Simulation summary

Formula  Symmetry  System  Functional  Remark  Result  measured
trigonal MoWN2  No. 156  +1.5% isotropic strain within the (0001) plane  vdW-DF-cx  -  near-Fermi-level density of states (DOS, window half-width ≈ 0.2 eV) 0.344 states/eV per atom  -
orthorhombic HgZnMg2STe3  No. 25  -  GLLB-SC  -  hole effective mass mh* harmonically averaged over directions 0.572 m_0  -
hexagonal NbNaS2  No. 194  -  HSE06@PBE  -  calculated smallest direct gap 1.836 eV  -
B2 AlNi  No. 221  ε_[111] = -1%, uniaxial  r2SCAN meta-GGA  -  near-Fermi-level density of states (DOS, window half-width ≈ 0.2 eV) 0.390 states/eV per atom; average electron speed at the Fermi level 7.521 10⁵ m/s  -
TaNbCN  P3m1  +1.2% uniaxial strain along [0001]  RPBE  -  near-Fermi-level density of states (DOS, window half-width ≈ 0.2 eV) 0.529 states/eV per atom; average electron speed at the Fermi level 3.696 10⁵ m/s  -
rhombohedral AgZrTeSe  No. 160  -  PET-OMAD-S (machine-learned potential)  -  E_f -0.61 eV per atom  -
rhombohedral Sn2Ni2Cu3Ag  No. 160  P = 5 GPa  DFT (PBE)  -  atomic volume 14.3 Å³ per atom  -
orthorhombic KSbO3  No. 62  +2.4% biaxial strain in (100), no Poisson relaxation  DFT (PBEsol)  -  mean in-plane stress σ∥ (positive = tensile) 7.537 GPa  -
orthorhombic MoWO6  No. 31  +2% biaxial strain in (010), no Poisson relaxation  rev-vdW-DF2  -  calculated energy gap 1.50 eV  -
Al2CO  P-6m2  -  MACE-MPA-0 (machine-learned potential)  -  E_f -1.30 eV per atom  -
tetragonal GeSi3  No. 115  -  HSE06 hybrid DFT  -  calculated energy gap 0.98 eV  -
tetragonal SnGeS2  No. 123  -  DFT-LDA  -  lowest zone-centre optic mode frequency (negative when imaginary) -144.4 cm⁻¹  -
rock salt CdS  No. 225  initially in the B1 phase  PET-OMAD-S+D3(BJ) (machine-learned potential)  -  atomic volume 19.0 Å³ per atom  CdS (F-43m): volume 24.81 Å³/atom (diffraction)
trigonal Sn2STe3  No. 156  -  rev-vdW-DF2  -  near-Fermi-level density of states (DOS, window half-width ≈ 0.2 eV) 0.533 states/eV per atom  -
monoclinic PtTiS4  No. 10  P = 4.5 GPa  PBE+D3(BJ)  -  lattice parameter along the a axis 5.133 Å; unit cell dimension b 3.445 Å; lattice constant c 5.678 Å; mass density 6.142 g/cm^3; mean nearest-neighbor separation 2.395 Å; minimum first-shell distance around Ti 2.388 Å  -
rhombohedral Co2LaBO6  No. 155  -  MACE-MPA-0 (machine-learned potential)  without LO-TO splitting  highest Γ-point phonon frequency 1005 cm⁻¹  -
NaCl-type CuO  -  fixed NiO cell  r2SCAN meta-GGA  -  near-Fermi-level density of states (DOS, window half-width ≈ 0.2 eV) 0.718 states/eV per atom; average electron speed at the Fermi level 4.715 10⁵ m/s  -
ZrSnO4  C2  on the lattice of GeSnO4  optB88-vdW  -  calculated smallest direct gap 2.098 eV  -
HfNbSe4  -  sheet  r2SCAN meta-GGA  doubtful  near-Fermi-level density of states (DOS, window half-width ≈ 0.2 eV) 0.382 states/eV per atom  -
L12-ordered AuFe3  -  -  PET-OMat-S (machine-learned potential)  -  compression modulus 128 GPa  -
CrWN2  P-3m1  +1% uniaxial strain along [0001]  SevenNet-l3i5 (machine-learned potential)  -  total energy per atom referenced to zero strain 2.766 meV per atom; uniaxial stress (+ tensile, − compressive) 9.843 GPa  -
hexagonal La2BeSb2S  No. 187  -  DFT (PBE)  -  atomic volume 34.9 Å³ per atom  -
rhombohedral Mg2PBr  No. 160  -1% isotropic strain within the (11-20) plane  GW (G₀W₀@PBE)  -  calculated smallest direct gap 1.303 eV  -
InGe2SbS5  -  sheet  RPBE  doubtful  ionization potential (IP) 5.93 eV  -